Computed values

When Cl substituting for Se in Ca4N2Se (Cmcm) (1 in 4) is calculated with HSE, the calculated widest gap near the Fermi level is 0.886 eV, the calculated gap between filled and empty levels is 0.067 eV, the net spin moment of the cell is 0.998 μB and the largest spin moment on one atom is 0.069 μB. We ran HISS on the (100) MoP2 surface (Cmc2_1, orthorhombic) (6.2 Å thick film) (remark: doubtful: it includes the strain energy of another functional's geometry) and found that its surface energy is 2.73 J/m². We ran MACE-MPA-0 (machine-learned potential) on the (100) Ni2NpGe2 surface (I4/mmm, tetragonal) (6.0 Å thick film) (remark: not the ground state) and found that its surface energy is 1.45 J/m². We ran r²SCAN on the point defect Sn_Bi in BiAuKRb (Ama2, orthorhombic) (1/8 substitution) and found that its substitution energy is 0.85 eV. We ran HSE on the point defect Al_Fe in SnFe2Ba3O9 (P4/mmm, tetragonal) (1/4 substitution) and found that its substitution energy is -2.48 eV. When the (110) Pt5MoV4 surface (P4/mmm, tetragonal) (7.6 Å thick film) is calculated with HSE12, the density of states within about 0.2 eV of the Fermi level is 0.693 states/eV per atom. We ran HSEsol on the (101) BiLu2O2 surface (I4/mmm, tetragonal) (7.2 Å thick film) and found that its density of states within about 0.2 eV of the Fermi level is 0.188 states/eV per atom. When PtCuAl (P-3m1) is calculated with r²SCAN, the density of states within about 0.4 eV of the Fermi level is 0.322 states/eV per atom. When Rh5NiPt4Co4 (Pm, monoclinic) is calculated with SevenNet-l3i5 (machine-learned potential), the volume is 13.5 Å³ per atom. We ran GGA-PBEsol on the point defect S_C in UB2C (R-3m, rhombohedral) (1/6 substitution) and found that its lattice constant a is 6.562 Å, its lattice constant c is 10.66 Å, its mean distance from the doped site to its 2 nearest neighbours is 1.827 Å and its change in volume per atom is 3.269 %. When V2Hg2O7 (C2/m, monoclinic) is calculated with GGA-PBEsol, the volume is 14.6 Å³ per atom. In the lab, V2Hg2O7 (Pnma) shows a volume of 12.73 Å³/atom (diffraction). When the point defect C_O (site 1 of 2) in Rh2O3(II)-type Fe2O3 (1/24 substitution) is calculated with r2SCAN+rVV10 (remark: doubtful: the run may have ended in a false, metastable or unconverged electronic or spin state), the calculated gap between filled and empty levels is 0.000 eV.